Calculated properties

DFT (PBEsol) predicts that zircon-type ScPO4 has an E_form of -3.03 eV atom⁻¹.
MS2 gives W2Re2SSe7 in P3m1 (remark: doubtful: it includes the strain energy of another functional's geometry) an E_form of -0.33 eV atom⁻¹.
DFT (PBEsol) predicts that anatase-type ZrO2 in I4_1/amd has an E_form of -3.52 eV atom⁻¹. In the lab, ZrO2 (phase not stated) shows a formation enthalpy of -1097.5 kJ/mol (298 K).
DFT (PBE) predicts that In2GaN3 in Cm has an E_form of -0.02 eV atom⁻¹.
DFT (PBEsol) predicts that Ti3PdLa2O10 in I-4m2 has an E_form of -2.95 eV atom⁻¹.
DFT (r2SCAN) predicts that HfTiO4 in I-4m2 (remark: doubtful: it includes the strain energy of another functional's geometry) has an E_form of -3.61 eV atom⁻¹. As measured, HfTiO4 (orthorhombic alpha-PbO2 type, disordered, Pbcn) has a formation enthalpy of -2034 kJ/mol (powder, 298 K, oxide-melt solution calorimetry with tabulated oxide enthalpies).
LAK predicts that Mo2HfCN2 in P3m1 has an E_form of -0.56 eV atom⁻¹.
MACE-MPA-0 (machine-learned potential) gives FeMnNiPt in P4/mmm an E_form of -0.16 eV atom⁻¹.
MACE-MPA-0 (machine-learned potential) gives ScAuTi2O6 in I-42m an E_form of -2.54 eV atom⁻¹.
DFT (PBE) gives Li9Ge4 in P6_3/mmc an E_form of -0.35 eV atom⁻¹.
DFT (LDA) gives ordered Sn0.25Ge0.75S0.5Se0.5 in Pm (remark: doubtful: it includes the strain energy of another functional's geometry) an E_form of -0.31 eV atom⁻¹.
vdW-DF-C09 predicts that NbOS in Cmmm has an E_form of -2.00 eV atom⁻¹.